* B3AlAsSb3 (R3m): HSEsol atomic volume 18.9 A^3/atom
* HfTiSe₂Te₂ (P3m1, #156), +2% biaxial strain in the (0001) plane: r²SCAN+rVV10 mean density of states in a window of roughly ±0.2 eV centred on E_F 0.240 states/eV per atom, strain energy 7.097 meV per atom, average in-plane stress (tensile positive) 2.092 GPa
* YTiNi₄Ga₂ (P6̄m2, #187): SevenNet-l3i5 (machine-learned potential) elastic tensor component C44 28.58 GPa, Poisson's ratio (Hill) 0.381, longitudinal sound velocity v_l (polycrystalline) 5.030 km/s, transverse acoustic velocity v_T in polycrystalline form 2.209 km/s, elastic Debye temperature θ_D 301.4 K
* MgNi (P4/mmm, #123): HSEsol mean density of states in a window of roughly ±0.2 eV centred on E_F 0.209 states/eV per atom, average band velocity magnitude at E_F 9.384 10⁵ m/s
* Ta2RuAl (Immm): GGA-PBEsol Poisson's ratio (Hill) 0.296, longitudinal sound velocity v_l (polycrystalline) 5.127 km/s, transverse acoustic velocity v_T in polycrystalline form 2.759 km/s, elastic Debye temperature θ_D 366.4 K
* Ca₃Fe₂PbO₉ (P3̄m1, #164), on the lattice of Ba3Fe2PbO9: GGA-PBEsol lowest zone-center optical phonon frequency (negative if imaginary) -181.8 cm^-1
* Cs₂PbBrI₃ (Immm, #71), +0.8% biaxial strain in the (001) plane: r²SCAN (remark: without LO-TO splitting) top zone-centre optical mode 91 cm^-1
* Co₂Fe (C2/c, #15), -1.2% uniaxial strain along [010]: PBEsol+DMFT maximum dynamically screened moment of a d shell in the paramagnetic state 1.271 Bohr magnetons, maximum short-time (τ = 0) d-shell moment 2.183 Bohr magnetons, quasi-particle mass in units of the bare band mass 2.174
* Mg2SiO4 (Cmc21), +2.4% biaxial strain in the (001) plane: MS0 strain energy 10.09 meV per atom, average in-plane stress (tensile positive) 7.581 GPa
* La₆AsP₃Se₂ (C2, #5), +0.8% biaxial strain in the (100) plane: PET-OMat-S (machine-learned potential) lowest zone-center optical phonon frequency (negative if imaginary) 85.19 cm^-1
* W₃ZrTi₂N₆ (P4/mmm, #123): GGA-PBEsol ΔH_f -0.94 eV atom⁻¹
* HfSiO4 (P4/nbm): rMS-RPBEl atomic volume 9.7 A^3/atom [experiment: HfSiO4 (I41/amd): volume = 10.73 Å³/atom (diffraction)]
* Sr₅Mg (R32, #155): GGA-PBEsol atomic volume 46.4 A^3/atom
* Y₂CoNiB₂N₂ (P4̄m2, #115): GGA-PBEsol ΔH_f -1.21 eV atom⁻¹
* Co₂Zn₂Ge (P3̄m1, #164), -2.4% uniaxial strain along [11-20], other dimensions held: HSE mean density of states in a window of roughly ±0.2 eV centred on E_F 0.379 states/eV per atom, strain energy 6.483 meV per atom, uniaxial normal stress (compression negative) -6.459 GPa
* Li₂MgHgF₆ (R3, #146), +3% uniaxial strain along [0001]: r²SCAN total (electronic + ionic) dielectric constant 9.0
* Ag₂Ga₂Se₃Te (C2, #5): SOGGA ΔH_f -0.32 eV atom⁻¹
* inverse Heusler Ti₂CoGa: LDA magnetic moment per atom 0.49 μB per atom
* Ti₃Ge (Pm3̄n, #223): SevenNet-l3i5 (machine-learned potential) longitudinal sound velocity v_l (polycrystalline) 6.001 km/s, transverse acoustic velocity v_T in polycrystalline form 2.991 km/s, elastic Debye temperature θ_D 396.5 K
* HfZrTiSSe5 (P1): optB88-vdW ΔH_f -1.40 eV atom⁻¹
* hexagonal LiO: GGA-PBEsol atomic volume 8.0 A^3/atom [experiment: volume = 8.47 Å³/atom (diffraction)]
* HfW3 (P4/mmm): r²SCAN+SOC ΔH_f 0.11 eV atom⁻¹
* Rh2O3(II)-type Ga₂O₃, +2% uniaxial strain along [001]: HSE calculated energy gap 4.21 eV [experiment: unstrained Ga2O3 (monoclinic, C2/m): band gap = 4.9 eV]
* ZrPdAg (I4mm, #107): PBEsol+DMFT maximum dynamically screened moment of a d shell in the paramagnetic state 0.016 Bohr magnetons, maximum short-time (τ = 0) d-shell moment 0.776 Bohr magnetons, quasi-particle mass in units of the bare band mass 1.005